compound  space group  case  theory  remark  result  experimental value
Hf₃Zr₄N₇  #12  (001) biaxial strain, ε = +3%  vdW-DF  -  electronic DOS in a window of about ±0.4 eV centered on the Fermi energy 0.306 states/eV per atom  -
Ag  Fm-3m  -  r2SCAN meta-GGA  -  density of states at the Fermi level 0.261 states/eV per atom; average electron speed at the Fermi level 14.73 10⁵ m/s  -
TiPbO₂Te  #99  -  SevenNet-l3i5 (machine-learned potential)  -  lowest zone-center optical phonon frequency (negative if imaginary) 53.28 cm-1  -
CrKF₄  #227  -  PBE+U  -  unit-cell parameter a 10.86 angstrom  -
Si  #194  -  DFT (PBEsol)  -  cell volume per atom 14.0 Å³/atom  Si (Fd-3m): volume = 20.02 Å³/atom (298 K, diffraction)
TaLiF₃  #194  -  HSE06 hybrid DFT  -  computed band gap 0.00 eV  -
NbZrSi₂  #47  -  DFT-LDA  -  electronic DOS in a window of about ±0.2 eV centered on the Fermi energy 0.563 states/eV per atom; average electron speed at the Fermi level 5.138 10⁵ m/s  -
TiSrO₃  #38  -  DFT (PBEsol)  without LO-TO splitting  highest optical phonon frequency at Γ 545 cm-1  TiSrO3 (cubic perovskite, Pm-3m): highest zone-centre phonon = 546.1 cm⁻¹ (single crystal, 300 K, FTIR reflectivity)
Ta₃CN₂  #38  -  DFT (PBE)  -  electronic DOS in a window of about ±0.4 eV centered on the Fermi energy 0.408 states/eV per atom; total energy with respect to the Imm2 configuration with 50% unlike-atom pairs 13.32 meV per atom  -
H₄NBr phase IV  -  -  revPBE  -  cell volume per atom 11.8 Å³/atom  volume = 10.67 Å³/atom (diffraction)
ordered Ge₀.₂₅Si₀.₇₅  #156  -  r2SCAN meta-GGA  -  mass per unit volume 3.150 g cm⁻³; average nearest-neighbor distance 2.366 angstrom; unit-cell parameter a 3.874 angstrom; c 12.72 angstrom; average nearest-neighbor distance at the 4-coordinate Ge site 2.390 angstrom  -
Ta₂WTi  #15  -  DFT (PBEsol)  -  electronic DOS in a window of about ±0.4 eV centered on the Fermi energy 1.256 states/eV per atom; total energy with respect to the C2/m configuration with 44% unlike-atom pairs -0.495 meV per atom  -
L12 Ni3Fe  Pm-3m  -  optB86b-vdW  -  cell volume per atom 10.8 Å³/atom  volume = 11.14 Å³/atom (diffraction)
VNbTi₂O₈  #71  (010) biaxial strain, ε = -2.4%  WC  -  electronic DOS in a window of about ±0.4 eV centered on the Fermi energy 0.360 states/eV per atom; spin polarisation near the Fermi level 66.88 %; maximum spin magnetic moment on a single atom 1.234 Bohr magnetons  -
Mo  #225  -  DFT (PBEsol)  -  mass per unit volume 10.24 g cm⁻³; average nearest-neighbor distance 2.802 angstrom; unit-cell parameter a 3.963 angstrom; average nearest-neighbor distance at the 12-coordinate Mo site 2.802 angstrom  Mo (bcc, Im-3m): density = 10.22 g/cm³ (293 K)
LuSH  #129  -  SevenNet-0 (machine-learned potential)  -  bulk elastic modulus 90 GPa  -
K3Au3Bi2  P-6m2  -  r2SCAN+D3(BJ)  -  computed band gap 0.00 eV  -
V₄C₃Si  #194  in the Nb₄C₃Si lattice  DFT (PBEsol)  -  average nearest-neighbor distance 2.225 angstrom; mean first-shell distance at the V site 2.162 angstrom  -
SnPtMgLi  #216  -  DFT (PBEsol)  -  unit-cell parameter a 6.415 angstrom; mass per unit volume 8.681 g cm⁻³; average nearest-neighbor distance 2.778 angstrom  a = 6.368 Å (powder X-ray diffraction)
GeS  -  sheet  PBE+SOC  -  electron affinity χ 3.19 eV  -
La₂SrP₂Cl₂  #9  (001) biaxial strain, ε = +1%  HSE06@PBE  -  computed band gap 1.89 eV  -
KCl  -  (001) biaxial strain, ε = -3.6%  WC  -  computed band gap 5.15 eV  unstrained KCl (NaCl structure, Fm-3m): band gap = 8.5 eV (approximate value)
Fe₂Ag₄O₅  #70  -  PBE+U  -  formation energy per atom -0.81 eV per atom  -
rock-salt TaC  -  +2% [111] uniaxial strain  MS2  -  electronic DOS in a window of about ±0.2 eV centered on the Fermi energy 0.311 states/eV per atom; average electron speed at the Fermi level 9.657 10⁵ m/s; strain energy 5.977 meV per atom; axial stress under uniaxial loading (tensile positive) 8.708 GPa  -